Computed values

## C8 Sn2 Ti7 V2 (space group P3m1, #156)
r²SCAN results
volume per atom: 12 Å³ per atom

## Nb5Sb9Se20 (space group P1)
r2SCAN+D4 results
volume per atom: 27 Å³ per atom

## NiCrO2 (space group P21/m)
r²SCAN results
volume per atom: 11 Å³ per atom

## Fe1 Ir1 Mn2 Os2 (space group Pmma, #51)
r²SCAN results
volume per atom: 13 Å³ per atom

## Au1 In1 Nd1 (space group P-62m, #189)
r²SCAN results
volume per atom: 24 Å³ per atom
lab value: volume = 23.64 Å³/atom (diffraction)

## RhPtSb2 (space group P-3m1)
r²SCAN results
volume per atom: 20 Å³ per atom

## Al1 Ga2 Pd2 (space group P-3m1, #164)
r²SCAN results
volume per atom: 16 Å³ per atom

## Ba1 Hf6 La2 N9 (space group C2/m, #12)
r²SCAN results
volume per atom: 14 Å³ per atom

## Hf1 K3 Lu3 N1 O7 Rb1 (space group Pmn21, #31)
r2SCAN+rVV10 results
volume per atom: 15 Å³ per atom

## Ni24Ge24C (space group Pm), no spin
r²SCAN results
volume per atom: 13 Å³ per atom

## In2 O4 W1 (space group C2, #5)
r2SCAN+rVV10 results
volume per atom: 19 Å³ per atom

## Au1 O32 Sr16 Zr7 (space group P-1, #2)
r2SCAN0 results
volume per atom: 15 Å³ per atom